Simulation summary

[r²SCAN] Nb2O5 (P2/m): ΔE_f = -2.86 eV/atom [expt.: Nb2O5 (phase not stated): formation enthalpy -1940 kJ/mol (298 K)]
[r²SCAN] Re2Pt (Cmcm): ΔE_f = -0.19 eV/atom
[r2SCAN+rVV10] HgAlCl4 (P-1): ΔE_f = -1.48 eV/atom
[r2SCAN+rVV10] Sn2CsI4Br (I4/mcm): ΔE_f = -0.92 eV/atom
[r²SCAN] CuRh3H2 (R-3m): ΔE_f = 0.06 eV/atom
[r2SCAN+rVV10] Tl4PtRbSe2 (P4/mmm): ΔE_f = -0.43 eV/atom
[r²SCAN] Ga2MgY2 (P4/mbm): ΔE_f = -0.64 eV/atom
[r²SCAN] InBr (Fm-3m): ΔE_f = -0.71 eV/atom [expt.: InBr (Cmcm): formation enthalpy -0.9084 eV/atom (298 K)]
[r2SCAN+rVV10] SrKAs (P4/nmm): ΔE_f = -0.95 eV/atom
[r2SCAN+rVV10] ScRbF4 (P4/mmm): ΔE_f = -3.88 eV/atom
[r²SCAN] BeIr3Zr3P2 (P-62m): ΔE_f = -1.21 eV/atom
[r2SCAN+rVV10] BiRhAc (F-43m): ΔE_f = -0.70 eV/atom
[r²SCAN] Pd2PtCdPb2 (Cmmm), no spin: ΔE_f = -0.27 eV/atom
[vdW-DF3-opt2] NbAuHg2F6 (P312): ΔE_f = -2.16 eV/atom
[LDA] MgLi2Si (P6_3mc): ΔE_f = -0.29 eV/atom
[r2SCAN+rVV10] Ge2Se3 (Cmc2_1): ΔE_f = -0.12 eV/atom
[r²SCAN] PbZrO3 (Amm2): ΔE_f = -2.70 eV/atom
[r²SCAN] Y2Nb3Ge4 (P21/c): ΔE_f = -0.81 eV/atom
[r2SCAN+rVV10] CsAsO2 (Ama2): ΔE_f = -1.65 eV/atom
[r2SCAN+rVV10] Cd5Au3 (I4/mcm): ΔE_f = -0.21 eV/atom
[PBE] Li2BeB (P-3m1): ΔE_f = 0.10 eV/atom
[r2SCAN+rVV10] Ga6CaSr (Imm2): ΔE_f = -0.51 eV/atom
[r²SCAN] Ga5Zn4Pd2Ca3 (Immm): ΔE_f = -0.52 eV/atom
[r²SCAN] tetragonal BiCoO3 (P4mm): ΔE_f = -1.26 eV/atom
[r2SCAN+rVV10] GaIn2FeTe4 (C2): ΔE_f = -0.20 eV/atom
[HSE06] Li2HgZnSb2 (P-4m2): ΔE_f = -0.40 eV/atom
[PBEsol] AuSc2 (Pnma): ΔE_f = -0.68 eV/atom
[r2SCAN+rVV10] Pt2SrAs2 (P4/nmm): ΔE_f = -0.83 eV/atom
[r²SCAN] Cd2Hg2MgTe5 (I-4m2): ΔE_f = -0.52 eV/atom
[r²SCAN] β-AlLiO2: ΔE_f = -2.96 eV/atom [expt.: AlLiO2 (P41212): formation enthalpy -1188 kJ/mol, or -3.079 eV/atom (298.15 K, isoperibol solution calorimetry)]
[r²SCAN] CaSr3Sb2O (Immm): ΔE_f = -1.85 eV/atom
[r²SCAN] AgAcBaO3 (R3m): ΔE_f = -2.45 eV/atom